Q: What does HSEsol give for a two-dimensional structure of ordered W₀.₅Mo₀.₅Se₂ (+2.25% uniaxial strain in its plane, at right angles to a shortest lattice vector)?
A: The ionization energy is 5.75 eV.

Task: estimate the rSCAN result for AgCu2Sn (space group P-6m2) (-1.6% biaxial strain in the (0001) plane).
Answer: mean density of states in a window of roughly ±0.2 eV centred on E_F 0.404 states/eV per atom and average v_F 10.02 10⁵ m/s

Q: What does DFT (PBE) give for the chromium niobium oxide CrNbO₄ (space group Cmmm, #65)?
A: The K_0 is 209 GPa.
Measurements on CrNbO4 (alloy, P42/mnm) find a bulk modulus of 180 GPa.

Q: What does MACE-MPA-0 (machine-learned potential) give for the yttrium scandium indium nitride YSc₂InN₄ (space group I-4m2, #119)?
A: The elastic tensor component C44 is 131.3 GPa, the ν_VRH is 0.223, the longitudinal acoustic velocity (polycrystalline average) is 7.793 km s⁻¹, the polycrystalline transverse sound velocity is 4.653 km s⁻¹ and the θ_D from the mean sound velocity is 657.0 K.

Q: What does DFT (LDA) give for the Pt-Cu-Sn compound PtCu₃Sn₄ (space group P2/m, #10) (-2% biaxial strain in the (010) plane) (remark: doubtful)?
A: The mean density of states in a window of roughly ±0.2 eV centred on E_F is 0.311 states/eV per atom and the energy difference ΔE with respect to the unstrained lattice is 7.152 meV per atom.

Q: What does DFT (PBE) give for the palladium platinum cobalt oxide Pd₂PtCo₃O₆ (space group C2/m, #12)?
A: The unit-cell edge length a is 12.02 angstrom, the cell length b is 2.858 angstrom, the lattice parameter c is 8.891 angstrom, the calculated density is 8.945 g/cc, the average nearest-neighbour interatomic distance is 1.936 angstrom and the conventional unit cell angle β is 124.1 deg.

Q: What does DFT (LDA) give for tetragonal LiInO₂ (+2.4% biaxial strain in the (001) plane)?
A: The energy difference ΔE with respect to the unstrained lattice is 9.070 meV per atom and the half-trace of the in-plane stress tensor (compression negative) is 5.450 GPa.

Task: estimate the WC result for In₂GaAs₂Sb (space group P-3m1, #164).
Answer: mean density of states in a window of roughly ±0.2 eV centred on E_F 0.507 states/eV per atom

Q: What does DFT (PBEsol) give for the palladium nickel silicide PdNiSi₂ (space group P2₁, #4) (-2.25% uniaxial strain along [001])?
A: The volume per atom is 12.6 Å³ per atom.

Q: What does GFN1-xTB (tight binding) give for CuAu-ordered GaP₀.₅As₀.₅ (-0.5% uniaxial strain along [001])?
A: The volume per atom is 23.1 Å³ per atom.

Q: What does DFT (PBE) give for a two-dimensional structure of P?
A: The average in-plane Young's modulus Y_2D is 51.31 N/m.

Q: What does DFT (PBEsol) give for Si₈CGe₇ (space group C2, #5) (+0.75% biaxial strain in the (001) plane) (remark: doubtful: the gap is so narrow that the bands may be inverted)?
A: The hole eff. mass (directional harmonic avg.) is 0.186 m₀.

Task: estimate the SevenNet-l3i5 (machine-learned potential) result for YCd₄SbO₄ (space group P4/mmm, #123).
Answer: Hill-averaged shear modulus G_H 21.33 GPa, Young's modulus (Voigt–Reuss–Hill average) 58.09 GPa, elastic tensor component C11 118.3 GPa, elastic tensor component C12 68.96 GPa, elastic tensor component C13 45.50 GPa and elastic tensor component C33 87.99 GPa

Task: estimate the CHGNet 0.3.0 (machine-learned potential) result for half-Heusler TiPtSn (+3% biaxial strain in the (001) plane, other dimensions held).
Answer: energy difference ΔE with respect to the unstrained lattice 22.74 meV per atom and half-trace of the in-plane stress tensor (compression negative) 6.167 GPa

Task: estimate the DFT (PBEsol) result for the zirconium molybdenum nitride ZrMo₅N₆ (space group C2/m, #12) (+3% biaxial strain in the (010) plane, other dimensions held).
Answer: mean density of states in a window of roughly ±0.4 eV centred on E_F 0.432 states/eV per atom, energy difference ΔE with respect to the unstrained lattice 45.97 meV per atom and half-trace of the in-plane stress tensor (compression negative) 22.77 GPa

Q: What does DFT (PBEsol) give for the magnesium chromium molybdenum oxide Mg₂CrMoO₈ (space group Amm2, #38)?
A: The volume per atom is 12.6 Å³ per atom.